RPBE gives BaHf2O6Sr (P4/mmm, no. 123) a calculated smallest direct gap of 4.168 eV.
r2SCAN predicts that CuS3SeTeY3 (P-6, no. 174) (on the lattice of NaY3S3TeSe) has a calculated smallest direct gap of 1.736 eV.
HSE06@PBE gives a 2D sheet of ClITl2 (+3% biaxial strain in its plane) a calculated smallest direct gap of 3.092 eV.
HSE06 gives a sheet of In3GaTe2Se2 (-2% uniaxial strain in its plane, at right angles to a shortest lattice vector) a calculated smallest direct gap of 2.108 eV.
When AlAs (F-43m) is measured, the smallest direct gap is 3.13 eV (Γ point). HSE06 gives zinc-blende AlAs (F-43m, no. 216) a calculated smallest direct gap of 2.858 eV.
PBEsol gives Pb2ZrHfO6 (Pm) a calculated smallest direct gap of 2.800 eV.
PBE0 predicts that LaLuAl2O6 (R32) has a calculated smallest direct gap of 7.596 eV.
PBE predicts that BGa2InN4 (Pm, no. 6) has a calculated smallest direct gap of 1.216 eV.
r2SCAN predicts that Ga2Al4As3Sb3 (Cm) (+2.25% shear strain between [100] and [010]) has a calculated smallest direct gap of 0.735 eV.
HSE06 gives a 2D sheet of InS3Sb (on the lattice of BiSbS3) a calculated smallest direct gap of 1.914 eV.
PBEsol gives Pb2ZrTiO6 (Amm2) a calculated smallest direct gap of 2.200 eV.
PBE+D3(BJ) predicts that a sheet of Na2H6SnO6 has a calculated smallest direct gap of 3.995 eV.
HSE06 predicts that cubic perovskite O3PbZr has a calculated smallest direct gap of 3.477 eV.
HSE06@PBE predicts that GeO4Si (P-3m1, no. 164) (at 2 GPa) has a calculated smallest direct gap of 5.789 eV.
LDA gives Mo2S3Se (P3m1, no. 156) (+3% uniaxial strain along [1-100], other dimensions held) a calculated smallest direct gap of 1.161 eV.
In the lab, NOTa (P21/c) shows a smallest direct gap of 2.67 eV (powder, optical). HSE06@PBE gives baddeleyite-type NOTa a calculated smallest direct gap of 3.517 eV.